Computed values

MgZnSn4O10 [Amm2] by HSE06@PBE => calculated minimum direct band gap 3.325 eV
ordered Ga0.5Al0.5Sb [P3m1] by GGA-PBE (remark: doubtful: the gap is so narrow that the bands may be crossed or inverted) => calculated band gap 0.11 eV
hieratite (KSF) by GGA-PBEsol => static k value 6.1
scheelite-type lutetium vanadate [I41/a] by GGA-PBEsol => E_f -3.05 eV atom⁻¹
ordered YTa0.5Nb0.5O4 [Immm], at 5 GPa by PET-OMat-S (machine-learned potential) => mean atomic volume 13.2 Å^3/atom
ordered In0.25Ga0.75P0.25As0.75 [Pmm2], -1.5% uniaxial strain along [010] by HSE03 => calculated band gap 0.82 eV
L12 InPt3, -0.8% biaxial strain in the (111) plane by SevenNet-l3i5 (machine-learned potential) => mean atomic volume 16.5 Å^3/atom; vs experimental value: unstrained InPt3 (Pm-3m): volume = 15.86 Å³/atom (diffraction)
Ni5Pd3 [P2/m], +1.5% shear strain between [100] and [010] by GGA-PBEsol => ⟨d_NN⟩ 2.511 Å, minimum first-shell distance around Ni 2.482 Å, longest center-to-vertex distance in the Ni coordination polyhedron 2.723 Å
ordered Hf0.75Zr0.25O2 [Amm2] by PBE0 => calculated band gap 6.86 eV
Al4CuPd [P4/mmm] by vdW-DF (remark: doubtful: it includes the strain energy of another functional's geometry) => E_f -0.23 eV atom⁻¹
TaTiN [Cmmm] by r2SCAN meta-GGA => calculated band gap 0.00 eV
PbSi5Ge6 [C2] by r2SCAN meta-GGA => min. optical phonon freq. at Γ (imag. as negative) 65.16 1/cm
ZnSn3O4 [Pmm2], +3% biaxial strain in the (001) plane by PBE+D3(BJ) => mean atomic volume 18.0 Å^3/atom
HfRuSi [F-43m] by MACE-MPA-0 (machine-learned potential) => bulk modulus B_0 148 GPa
AlB5N6 [Amm2] by MACE-MPA-0+D3(BJ) (machine-learned potential) => mean atomic volume 9.4 Å^3/atom
NiYTm2 [Pnma] by GGA-PBE => E_f -0.27 eV atom⁻¹
PbSnSr6O2 [Fm-3m] by DFT-LDA => calculated band gap 0.00 eV
PtSe [F-43m] by GFN1-xTB (tight binding) => density of states N(E) averaged over approximately E_F ± 0.2 eV 0.926 states/eV per atom, average Fermi velocity 5.620 10⁵ m/s, energy difference ΔE with respect to the P42/m phase 515.1 meV/atom
RuGe [P63/mmc] by PET-OMat-S (machine-learned potential) => energy difference ΔE with respect to the P213 phase 511.5 meV/atom
ordered Ba0.5Sr0.5TiO3 [Fm-3m], -2% biaxial strain in the (111) plane by CHGNet 0.3.0 (machine-learned potential) => mean atomic volume 12.4 Å^3/atom
ordered In0.5Al0.5P [P3m1], -2% biaxial strain in the (11-20) plane by GW (G0W0 from PBE) => calculated band gap 1.84 eV; vs experimental value: In0.5Al0.5P (zincblende random alloy, F-43m): smallest direct gap = 2.6 eV (film, low-temperature optical absorption)
SiGe [Pmma], -2% biaxial strain in the (100) plane by WC (remark: doubtful: the gap is so narrow that the bands may be crossed or inverted) => calculated minimum direct band gap 0.095 eV
CuLaS2 [P21/c] by GGA-PBEsol => calculated minimum direct band gap 1.206 eV
BN [P-6m2], +0.5% uniaxial strain along [11-20] by rev-vdW-DF2 => mean atomic volume 8.9 Å^3/atom; vs experimental value: unstrained BN (F-43m): volume = 5.91 Å³/atom (diffraction)
MoW2 [Cmme], +2.4% biaxial strain in the (001) plane by GGA-PBEsol => density of states N(E) averaged over approximately E_F ± 0.2 eV 0.506 states/eV per atom
HfSSe, sheet, +1.6% uniaxial strain along a shortest lattice vector, other dimensions held by HSE06 hybrid DFT => CBM depth below vacuum 4.80 eV
MnPd2Sb [Pm-3m] by PET-OMat-S (machine-learned potential) => bulk modulus B_0 113 GPa
ordered Ba0.5Sr0.5Zr0.5Ti0.5O3 [Pmm2], +1.5% uniaxial strain along [001] by GGA-PBEsol => mean atomic volume 13.5 Å^3/atom
Li2S [Fm-3m], on the lattice of Li2Se by GGA-PBEsol => static k value 9.9
ordered InP0.875As0.125 [Cm] by r2SCAN meta-GGA => m_h* (harmonic average over directions) 0.150 mₑ
PbZnSc2 [P4/mmm], +4.5% uniaxial strain along [100], other dimensions held by GGA-PBEsol => min. optical phonon freq. at Γ (imag. as negative) 79.17 1/cm
mitrofanovite Pt3Te4 [R-3m], +1.6% biaxial strain in the (0001) plane by DFT-LDA => mean atomic volume 23.2 Å^3/atom; vs experimental value: unstrained Pt3Te4 (R-3m): volume = 23.21 Å³/atom (diffraction)